{"compound": "(11-20) KLaS2 surface", "space_group": "R-3m, rhombohedral", "system": "6.4 Å film", "method": "HSE06", "theoretical bandgap energy [eV]": 2.81, "measured": "KLaS2 (R-3m): band gap 3.82 eV (doped, band edge in photoluminescence excitation)"}
{"compound": "BiAs3Se6", "space_group": "P2_1/m, monoclinic", "method": "PBEsol", "theoretical bandgap energy [eV]": 0.48}
{"compound": "(100) Pb4SnSe5 surface", "space_group": "Immm, orthorhombic", "system": "4.3 Å film", "method": "HSE06", "theoretical bandgap energy [eV]": 1.99}
{"compound": "Y2Ti2Ga2B", "space_group": "C2/m", "method": "HSE06", "theoretical bandgap energy [eV]": 0.00}
{"compound": "TaNbMoP3", "space_group": "Amm2", "system": "(010) surface, 6.5 Å film", "method": "r²SCAN+SOC", "theoretical bandgap energy [eV]": 0.00}
{"compound": "(100) Mg2C3 surface", "space_group": "Pnnm, orthorhombic", "system": "7.9 Å film", "method": "HSE12s", "theoretical bandgap energy [eV]": 1.31}
{"compound": "BeCd3S4", "space_group": "I-42m", "method": "HSE06", "theoretical bandgap energy [eV]": 2.70}
{"compound": "Sr3CoC3N3", "space_group": "P63/m", "system": "(0001) surface, 5.3 Å film", "method": "PBEsol", "theoretical bandgap energy [eV]": 0.50}
{"compound": "ErMn2Ge2", "space_group": "I4/mmm, tetragonal", "method": "r²SCAN", "theoretical bandgap energy [eV]": 0.00}
{"compound": "IrZnIn2", "space_group": "P6_3/mmc, hexagonal", "method": "PBEsol", "theoretical bandgap energy [eV]": 0.00}
{"compound": "NbW2CrN2", "space_group": "P4mm", "method": "HSE06", "theoretical bandgap energy [eV]": 0.00}
{"compound": "LaCoBN", "space_group": "P4/nmm", "method": "PBEsol+DMFT", "theoretical bandgap energy [eV]": 0.00}
{"compound": "(001) MoCo5Pt6 surface", "space_group": "Immm, orthorhombic", "system": "11.3 Å film", "method": "PBEsol", "theoretical bandgap energy [eV]": 0.00}
{"compound": "(101) Sc5Ru4Au surface", "space_group": "P4/mmm, tetragonal", "system": "9.4 Å film", "method": "HSE12", "theoretical bandgap energy [eV]": 0.00}
{"compound": "TiSnPt2Se8", "space_group": "Cm", "system": "sheet, 3 layers", "method": "HSE06+D3", "theoretical bandgap energy [eV]": 1.08}
{"compound": "HgZn4SSe4", "space_group": "F222", "method": "mBJ", "theoretical bandgap energy [eV]": 1.87}
{"compound": "MgBeHg8S4Se6", "space_group": "C2", "method": "r²SCAN", "remark": "doubtful: the gap is so narrow that the bands may be crossed or inverted", "theoretical bandgap energy [eV]": 0.08}
{"compound": "CoPd2Sb8", "space_group": "P-1, triclinic", "method": "r²SCAN", "theoretical bandgap energy [eV]": 0.00}
{"compound": "Zr3Pd4P2As2", "space_group": "I-42m, tetragonal", "method": "HSE06", "theoretical bandgap energy [eV]": 0.76}
{"compound": "(110) Cd2Mn3O8 surface", "space_group": "C2/m, monoclinic", "system": "10.0 Å film", "method": "r²SCAN", "remark": "not the ground state", "theoretical bandgap energy [eV]": 1.15}
{"compound": "(100) Ba5Mg surface", "space_group": "C2/m, monoclinic", "system": "20.5 Å film", "method": "HSE06", "theoretical bandgap energy [eV]": 0.00}
{"compound": "Be8Se5O3", "space_group": "Cm, monoclinic", "method": "DD-RSH-CAM", "theoretical bandgap energy [eV]": 3.24}
{"compound": "LaPd4Hg", "space_group": "F-43m", "method": "HSEsol", "theoretical bandgap energy [eV]": 0.00}
{"compound": "Sn2Ge4TeS5", "space_group": "Pm, monoclinic", "method": "vdW-DF-cx", "remark": "doubtful: the gap is so narrow that the bands may be crossed or inverted", "theoretical bandgap energy [eV]": 0.13}